Calculated properties

Formula	Symmetry	Theory	Volume [Å³ per atom]	measured
CuFeP	P4/nmm	r²SCAN	12.0	-
SnBaS2	Pmc21	r²SCAN+rVV10	27.8	SnBaS2 (P21/c): volume = 28.57 Å³/atom (diffraction)
YLaO2Br2	P4mm	r²SCAN+rVV10	20.7	-
RbBaBiO4	I4mm	r²SCAN	17.6	-